Calculated properties

r2SCAN meta-GGA predicts that Ti5Si3 (P63/mcm) has a bulk modulus K of 148 GPa. Measurements on it find a bulk modulus of 140 GPa (single crystal, Hill average of elastic constants measured by resonance).

r2SCAN meta-GGA predicts that LaCu2SnN (No. 63) has a bulk modulus K of 99 GPa.